Volume: calculated and measured

C14H8O2 (P21/c)
- expt.: 9.81 Å³/atom (197 K, diffraction)
- calculated, HSE06+D3: 9.796 Å³/atom
- calculated, HSE06+D3(BJ): 10.02 Å³/atom
- calculated, r2SCAN+D3(BJ): 9.392 Å³/atom
- calculated, r2SCAN+rVV10: 9.11 Å³/atom
- calculated, PET-OMAD-S+D3(BJ) (machine-learned potential): 9.529 Å³/atom

gamma-Ga (Cmcm)
- expt.: 18.63 Å³/atom (220 K, diffraction)
- calculated, PBE: 19.23 Å³/atom
- calculated, r²SCAN: 18.25 Å³/atom

C6H12N2O4 (P21)
- expt.: 8.45 Å³/atom (153 K, diffraction)
- calculated, r2SCAN+rVV10: 8.13 Å³/atom

2H-BaNiO3
- expt.: 13.20 Å³/atom (diffraction)
- calculated, optB86b-vdW: 13.11 Å³/atom
- calculated, LDA: 12.46 Å³/atom
- calculated, PBEsol: 12.91 Å³/atom
- calculated, HSE06: 13.18 Å³/atom
- calculated, r²SCAN: 13.21 Å³/atom

C2H8N2O7V2Zn2 (P21)
- expt.: 10.08 Å³/atom (296 K, diffraction)
- calculated, r2SCAN+U+rVV10: 9.75 Å³/atom

UHg2 (P6/mmm)
- expt.: 23.00 Å³/atom (diffraction)
- calculated, BEEF-vdW: 24.6 Å³/atom
- calculated, PBEsol: 21.87 Å³/atom
- calculated, SevenNet-l3i5 (machine-learned potential): 23.53 Å³/atom
- calculated, r²SCAN: 23.2 Å³/atom
- calculated, LDA: 21.17 Å³/atom

CsBC4N4 (I41/a)
- expt.: 20.44 Å³/atom (293 K, diffraction)
- calculated, r²SCAN: 20.48 Å³/atom

Sc3OsC4 (Immm)
- expt.: 11.51 Å³/atom (293 K, diffraction)
- calculated, r2SCAN+rVV10: 11.45 Å³/atom
- calculated, PBE: 11.62 Å³/atom
- calculated, PBEsol: 11.27 Å³/atom
- calculated, r²SCAN: 11.53 Å³/atom

LuRu3B2 (P6/mmm)
- expt.: 12.88 Å³/atom (diffraction)
- calculated, HSE06: 12.73 Å³/atom
- calculated, PBE: 13.05 Å³/atom
- calculated, r²SCAN: 12.85 Å³/atom
- calculated, PBEsol: 12.66 Å³/atom
- calculated, r2SCAN+SOC: 12.84 Å³/atom

C20H14N2 (P-1)
- expt.: 9.28 Å³/atom (296 K, diffraction)
- calculated, PET-OMat-S+D3(BJ) (machine-learned potential): 9.281 Å³/atom
- calculated, r2SCAN+D3(BJ)-ATM: 8.968 Å³/atom
- calculated, HSE06+D3: 9.099 Å³/atom

Tb(IO3)3 (P21/c)
- expt.: 15.23 Å³/atom (diffraction)
- calculated, r²SCAN: 15.22 Å³/atom

NaSe2 (I-42d)
- expt.: 26.44 Å³/atom (diffraction)
- calculated, r2SCAN+rVV10: 25.77 Å³/atom